First-principles data

At the DFT-r2SCAN level, AgCrSe2 (space group R3m) shows a heat of formation of -0.6 eV per atom.
At the DFT-HSE06 level, monoclinic CsCu₂TaS₄ (space group C2/m) shows a heat of formation of -0.9 eV per atom.
Measurements on SrO2 (I4/mmm) find a formation enthalpy of -633.6 kJ/mol (298 K, Kubaschewski thermochemical tables). At the r²SCAN+rVV10 level, SrO2 (space group Pnma) shows a heat of formation of -2.1 eV per atom.
According to DFT-r2SCAN, tetragonal niobium monosulfide (space group I4₁md) has a heat of formation of -1.1 eV per atom.
At the DFT-r2SCAN level, monoclinic Sm₄Re₃Al₅ (space group P2₁) shows a heat of formation of -0.4 eV per atom.
At the DFT-r2SCAN level, orthorhombic CaScSiO₄(OH) (space group P2₁2₁2₁) (no spin) shows a heat of formation of -3.1 eV per atom.
According to DFT-PBEsol, tetragonal BaSr₄Zn₂HfN₆ (space group P4/nmm) has a heat of formation of -0.8 eV per atom.
According to DFT-r2SCAN, trigonal Li₆Zn₃N₄ (space group P3m1) has a heat of formation of -0.4 eV per atom.
According to DFT-r2SCAN, tetragonal Hf₂CuAu₃ (space group P4/nmm) has a heat of formation of -0.5 eV per atom.
According to DFT-r2SCAN, orthorhombic LiZn₅Ti₁₂O₃₀ (space group Amm2) has a heat of formation of -2.9 eV per atom.
At the DFT-r2SCAN level, hexagonal Lu₄Ni₃Si₃I (space group P6₃/mmc) shows a heat of formation of -0.9 eV per atom.
At the DFT-r2SCAN level, trigonal In₂GaAs₃ (space group P3m1) shows a heat of formation of -0.4 eV per atom.
According to r²SCAN+rVV10, Nb3Cl7 (space group Cmce) has a heat of formation of -1.6 eV per atom.
According to r²SCAN+rVV10, cubic La₃MgO (space group Pm3̄m) has a heat of formation of -1.3 eV per atom.
At the r²SCAN+D4 level, triclinic (As₄S₆)(S₈)₃ (space group P1) shows a heat of formation of 0.0 eV per atom.
According to r²SCAN+rVV10, cubic beryllium telluride (space group F4̄3m) has a heat of formation of -0.5 eV per atom.
At the DFT-r2SCAN level, monoclinic Cu₂GeO₃ (space group Cc) shows a heat of formation of -1.0 eV per atom.
According to r²SCAN+U, monoclinic PbVO₄ (space group C2/c) has a heat of formation of -1.9 eV per atom.
At the r²SCAN+rVV10 level, monoclinic KZr₆C₄Te₄ (space group P2/m) shows a heat of formation of -1.0 eV per atom.
According to DFT-PBEsol, wadeite-type K₂HfSi₃O₉ has a heat of formation of -2.9 eV per atom.
At the DFT-r2SCAN level, Ba7Ru4O15Cl2 (space group R-3m) shows a heat of formation of -2.3 eV per atom.
According to DFT-r2SCAN, Cd2TeSe (space group R3m) has a heat of formation of -0.6 eV per atom.
According to DFT-r2SCAN, tetragonal Cs₂H (space group P4₂/mnm) has a heat of formation of -0.1 eV per atom.
At the DFT-r2SCAN level, Ta5W17GeSb (space group I4mm) shows a heat of formation of 0.0 eV per atom.